Simulation summary

With revPBE, we obtain for Ba2PTaO6 (space group P4/mmm) a density of states within about 0.2 eV of the Fermi level of 0.048 states/eV per atom.

As measured, unstrained SrCoO3 (perovskite, Pm-3m) has a density of 5.605 g/cm³ (from unit-cell volume). Calculations on cubic perovskite SrCoO3 (space group Pm-3m) (+0.5% biaxial strain in the (001) plane) with PBEsol yield a density of 5.947 g/cm³, a mean distance to the nearest neighbour of 2.047 Å, a shortest distance from Sr to its first shell of neighbours of 2.674 Å, a longest distance from Sr to its first shell of neighbours of 2.687 Å and a strain normal to the (001) plane of -0.505 %.

In the lab, AlN (P63mc) shows a volume of 10.43 Å³/atom (diffraction). With AM05, we obtain for aluminium nitride (AlN) (space group Fm-3m) a volume of 8 Å³ per atom.

Calculations on Mn2NiAuSb2 (space group R3m) (-1% biaxial strain in the (0001) plane) with PBE yield a density of states within about 0.2 eV of the Fermi level of 0.258 states/eV per atom, a spin polarisation near the Fermi level of 38.44 %, a largest spin moment on one atom of 4.038 μB, an energy relative to the unstrained cell of 1.851 meV/atom and a mean in-plane stress, positive in tension of -1.401 GPa.